* Zr6Al2GaC3 (C2/m, No. 12): r2SCAN meta-GGA average volume per atom 17.2 Å³/atom
* NiSn (P63/mmc, No. 194): PET-OMat-S (machine-learned potential) average volume per atom 17.4 Å³/atom [observed: volume = 18.18 Å³/atom (diffraction)]
* RbKCu2O2 (Amm2): r2SCAN meta-GGA average volume per atom 22.5 Å³/atom
* In2Ga4NP4As (P1, No. 1): DFT-LDA average volume per atom 20.0 Å³/atom
* Rb2NbSeCl5 (I4mm, No. 107): DFT (PBEsol) average volume per atom 28.3 Å³/atom
* Cs2KLaI6 (Fm-3m): PBE0 average volume per atom 55.2 Å³/atom
* Ba2SrAg (P4mm, No. 99): r2SCAN meta-GGA average volume per atom 46.4 Å³/atom
* Ta5Pd (Cmmm): DFT-LDA average volume per atom 16.7 Å³/atom
* theta-TaN (P-6m2), -0.75% biaxial strain in the (10-10) plane: r2SCAN meta-GGA average volume per atom 10.7 Å³/atom [observed: unstrained TaN (P-6m2): volume = 10.78 Å³/atom (diffraction)]
* SnSi5 (P3m1, No. 156): DFT (PBEsol) average volume per atom 22.2 Å³/atom
* ZrVC (I-42d): r2SCAN+SOC average volume per atom 14.0 Å³/atom
* YZnIn2 (C2/m, No. 12): MACE-MPA-0 (machine-learned potential) average volume per atom 23.1 Å³/atom
* CaZrN2 (R-3m): r2SCAN meta-GGA average volume per atom 13.3 Å³/atom
* MgSeF (C2/m): vdW-DF-cx average volume per atom 19.5 Å³/atom
* YV2Ga2 (I4/mmm, No. 139), external pressure of 15 GPa: DFT (PBEsol) average volume per atom 15.4 Å³/atom
* Ge3N4 (P31c), +1.2% uniaxial strain along [11-20]: r2SCAN meta-GGA average volume per atom 12.5 Å³/atom
* Nb2SeS3 (P-3m1): r2SCAN+D3(BJ) average volume per atom 20.0 Å³/atom
* MgTiF6 (Fm-3m): r2SCAN meta-GGA average volume per atom 14.1 Å³/atom
* ScAlNAs (R3m, No. 160): HISS average volume per atom 17.8 Å³/atom
* Zr4AuIn3 (P4/mmm): WC average volume per atom 20.8 Å³/atom
* TiSiTa2C4 (P2/m): HSEsol average volume per atom 10.0 Å³/atom
* rutile GeO2 (P42/mnm, No. 136): AM05 average volume per atom 9.4 Å³/atom [observed: volume = 9.21 Å³/atom (diffraction)]
* KBeBr3 (Cmc21): MS1 average volume per atom 32.6 Å³/atom
* WNiPd3 (Cm, No. 8): DFT (PBEsol) average volume per atom 13.8 Å³/atom
* Ga2AlPAs2 (P3m1), at 2 GPa: SevenNet-l3i5 (machine-learned potential) average volume per atom 22.0 Å³/atom
* ordered Mg0.5Cd0.25Zn0.25Se (Cm, No. 8): r2SCAN meta-GGA average volume per atom 26.0 Å³/atom
* Al4PAs2Sb (P-4m2): GFN1-xTB (tight binding) average volume per atom 22.4 Å³/atom
* α-N (Pa-3, No. 205), external pressure of 2 GPa: HSE06+D3 (remark: doubtful: two programs disagree under rVV10) average volume per atom 17.0 Å³/atom
* LaAg2GeSi (I4mm, No. 107): HISS average volume per atom 20.3 Å³/atom
* Y2H2SeS3 (Pm, No. 6), -0.75% [010] uniaxial strain: r2SCAN+D3(BJ) average volume per atom 21.8 Å³/atom
* ordered KSe0.5S0.5 (P63mc, No. 186): r2SCAN meta-GGA average volume per atom 32.1 Å³/atom
* TiAuIn2 (P4/mmm, No. 123): r2SCAN meta-GGA average volume per atom 19.1 Å³/atom